{"formula": "CsCl-type MgSc", "case": "uniaxial [110] strain of +2%, laterally clamped", "xc": "PET-MAD-S 1.6 (machine-learned potential)", "remark": "without LO-TO splitting", "ω_max(Γ) [1/cm]": 277}
{"formula": "2H-tungsten diselenide", "sg": "No. 194", "xc": "PBE+D3(BJ)", "remark": "without LO-TO splitting", "ω_max(Γ) [1/cm]": 306, "experiment": "highest zone-centre phonon 310 cm⁻¹ (resonant Raman scattering)"}
{"formula": "InGa3S4", "sg": "No. 156", "xc": "PET-OMat-S+D3(BJ) (machine-learned potential)", "remark": "without LO-TO splitting", "ω_max(Γ) [1/cm]": 343}
{"formula": "HfO2", "sg": "P42/nmc", "case": "-3% biaxial strain in the (110) plane", "xc": "PBE", "remark": "without LO-TO splitting", "ω_max(Γ) [1/cm]": 688, "experiment": "unstrained HfO2 (monoclinic, P21/c): highest zone-centre phonon 774 cm⁻¹ (highest Raman-active mode, Raman spectroscopy)"}